MgScAlO4 [R3m] | hybrid DFT (HSE06) | theoretical band gap 6.12 eV
orthorhombic Ca₅GeAs₂ [#40] | r2SCAN+rVV10 | theoretical band gap 0.00 eV
trigonal thallium bismuth telluride (TlBiTe₂) [#164] | hybrid DFT (HSE06) | theoretical band gap 0.54 eV
tetragonal KBeVO₄ [#82] | hybrid DFT (HSE06) | theoretical band gap 5.07 eV
marcasite-type ruthenium diarsenide | DFT (PBE) | theoretical band gap 0.45 eV; vs measured: band gap = 0.69 eV (powder, temperature-dependent resistivity)
Sr2InTaO6 [P21/c] | hybrid DFT (HSE06) | theoretical band gap 2.24 eV; vs measured: band gap = 3.84 eV (powder, diffuse reflectance)
orthorhombic Ca₂CdS₃ [#71] | hybrid DFT (HSE06) | theoretical band gap 3.40 eV
NaPbBiCl6 [P-6] | DD-RSH-CAM with spin-orbit coupling | theoretical band gap 3.70 eV
trigonal BaAg₄PbS₄ [#164] | an optimally tuned hybrid with spin-orbit coupling | theoretical band gap 1.18 eV
RbSr2Cl5 [I4/mcm] | evGW0 | theoretical band gap 8.81 eV
CsCaCl3 [R-3c] | hybrid DFT (HSE06) | theoretical band gap 6.87 eV
orthorhombic Re₂Rh₂Ir [#63] | DFT (r2SCAN) | theoretical band gap 0.00 eV
monoclinic Sr₂CmTaO₆ [#14] | DFT (r2SCAN) | theoretical band gap 3.12 eV
rhombohedral Rb₃Cu₃Sb₂ [#166] | hybrid DFT (HSE06) | theoretical band gap 1.88 eV
Tl2Hg3Ge2Te8 [P222] | hybrid DFT (HSE06) | theoretical band gap 1.04 eV
tetragonal LiSiBO₄ [#82] | DFT (PBE) | theoretical band gap 6.46 eV